Calculated properties

According to r²SCAN, KLaTi2O6 in Amm2 has a volume of 12 A^3/atom.
At the GFN1-xTB (tight binding) level, BAs in P63/mmc, no. 194 (-1.5% biaxial strain in the (0001) plane) shows a volume of 17 A^3/atom. When unstrained BAs (F-43m) is measured, the volume is 13.63 Å³/atom (diffraction).
According to AM05, SnSi7 in P-43m has a volume of 22 A^3/atom.
At the PBE+D3(BJ) level, Hf2ZrS6 in P-3m1 (-0.75% biaxial strain in the (0001) plane) shows a volume of 21 A^3/atom.
At the PBEsol level, Pb2SeTe in Cm shows a volume of 31 A^3/atom.
At the PET-OMAD-S (machine-learned potential) level, the Ir-Pt-Cu-Al compound IrPtCuAl3 in Pmmm, no. 47 shows a volume of 16 A^3/atom.
At the PBE level, ilmenite NaSbO3 in R-3, no. 148 shows a volume of 14 A^3/atom. In experiments on it, the volume is 12.92 Å³/atom (diffraction).
At the MACE-MPA-0 (machine-learned potential) level, Pb2ZrHfO6 (lead zirconium hafnium oxide) in I4mm, no. 107 shows a volume of 15 A^3/atom.
At the MACE-MPA-0 (machine-learned potential) level, HfZrO4 in R-3m shows a volume of 11 A^3/atom.
At the PET-OMat-S (machine-learned potential) level, RuAl3Cu2 in P4mm (at 1.5 GPa) shows a volume of 14 A^3/atom.
At the PBE+D3(BJ) level, Si-II shows a volume of 15 A^3/atom. In experiments on Si (Fd-3m), the volume is 20.02 Å³/atom (298 K, diffraction).
At the MACE-MPA-0 (machine-learned potential) level, ZrV4N5 (zirconium vanadium nitride) in Immm, no. 71 (-1.2% uniaxial strain along [100]) shows a volume of 9 A^3/atom.
At the PBEsol level, SrTiO3 (strontium titanium oxide) in Amm2, no. 38 shows a volume of 12 A^3/atom. When SrTiO3 (Pm-3m) is measured, the volume is 11.91 Å³/atom (diffraction).
At the PBEsol level, CsO (cesium oxide) in Immm, no. 71 shows a volume of 25 A^3/atom. As measured, it has a volume of 26.11 Å³/atom (diffraction).
At the PBEsol level, Ta2Li16P8O in R-3, no. 148 shows a volume of 16 A^3/atom.
At the SevenNet-0 (machine-learned potential) level, TaNbO5 in Pmc21 (-4.5% uniaxial strain along [100]) shows a volume of 13 A^3/atom.